Computed values

Crystal; Space group; Case; Theory; Result; observed
TaW3Si3Ge; Pmm2; -; PBEsol; longest distance from Ta to its first shell of neighbours 2.962 Å; -
NbTa2; P-3m1; -; r2SCAN; energy of formation 0.28 eV per atom; -
Hf3TaC4; Pm-3m; -; PBEsol; "density of states within about 0.2 eV of the Fermi level 0.181 states/eV per atom; shear modulus (Hill average) 208.1 GPa; Young's modulus (Hill average) 500.1 GPa; elastic constant C11 596.8 GPa; elastic constant C12 120.8 GPa; elastic constant C44 190.2 GPa"; -
Sr2ZrRuO6; P4/mmm; -; SevenNet-0 (machine-learned potential); "shear modulus (Hill average) 67.79 GPa; Young's modulus (Hill average) 176.8 GPa; elastic constant C11 273.2 GPa; elastic constant C12 88.80 GPa; elastic constant C13 90.66 GPa; elastic constant C33 267.2 GPa"; -
AgBP2S6; -; 2D slab, strained +1.5% along both in-plane axes; PBE0@PBE; ionization potential 6.89 eV; -
Sc2InAl3N6; Cm; -4.5% biaxial strain parallel to (001), zero out-of-plane strain; PBEsol; "hole mass (harmonic mean over directions) 0.708 m_e; energy relative to the unstrained cell 78.57 meV/atom; mean in-plane stress, positive in tension -30.81 GPa"; -
ordered NiGe0.25Si0.75; R3; -2.25% biaxial strain parallel to (10-10), zero out-of-plane strain; PBE; "density of states within about 0.2 eV of the Fermi level 0.335 states/eV per atom; energy relative to the unstrained cell 14.75 meV/atom; mean in-plane stress, positive in tension -9.238 GPa"; -
AgAuAl; R3m; -; PBEsol; volume 16.4 Å³ per atom; -
BaAgBi; P63/mmc; under 1 GPa pressure; r2SCAN; "lattice constant a 4.954 Å; lattice constant c 9.199 Å; density 7.715 g/cm³; mean distance to the nearest neighbour 3.130 Å"; BaAgBi (P63/mmc) at ambient pressure: a = 4.953, c = 9.146 Å
BaAg2ZrTe4; Cmm2; -; HSE06; calculated smallest direct gap 2.247 eV; -
Sc2InGaN4; P3m1; P3m1 ordering, 10% unlike pairs; PBE; energy relative to the P3m1 order with 40% unlike pairs -8.801 meV/atom; -
magnesium hexafluorozirconate; Fm-3m; -; HSE06@PBE; calculated band gap 9.47 eV; -